crystal & space group & case & method & remark & result & measured \\
\hline
CuRh5(0 1 0) surface & C2/m, #12 & thickness t = 5.6 Å & HSE06 & doubtful: it includes the strain energy of another functional's geometry & surface energy 2.4 J/m² & - \\
RhTeCl & C2/m, #12 & nanosheet, 3-layer slab & HSEsol & - & calculated minimum direct band gap 1.786 eV; harmonic average of the effective mass of holes over crystal directions 1.977 m_0 & bulk RhTeCl (C2/m): band gap 0.7 eV (295 K, transmission EELS excitation onset) \\
Sn2Au2CuAg(0 1 0) surface & Cmme, #67 & thickness t = 19.9 Å & r²SCAN & - & mean distance to the closest neighbouring atom 2.743 Å; slab thickness between the outermost nuclei 17.78 Å; separation of the closest pair of atoms 2.676 Å & - \\
Cu4PdYb & F-43m, #216 & Y substitutional on Yb, 1/4 substitution & r²SCAN & doubtful & a 6.997 Å; mean dopant–neighbour distance over the 16 closest atoms 2.939 Å; change in cell volume per atom 0.333 % & - \\
InK4Br5(0 0 1) surface & I4/m, #87 & thickness t = 9.8 Å & HSE06 & - & calculated minimum direct band gap 3.995 eV & - \\
InTiHfN & P-3m1, #164 & - & BEEF-vdW & doubtful: it includes the strain energy of another functional's geometry & enthalpy of formation -1.0 eV per atom & - \\
MnP-type IrSi & Pnma & (010) surface, 6.5 Å film & r²SCAN & - & electron work function 4.8 eV & IrSi (Pnma): work function 5.08 eV (photoemission in UHV) \\
AlAuNiZr & P-6m2, #187 & neutral vacant Zr site (8-fold site), 32-atom supercell, elemental reference states & HSE06 & doubtful: it includes the strain energy of another functional's geometry & formation energy E_f 3.4 eV & - \\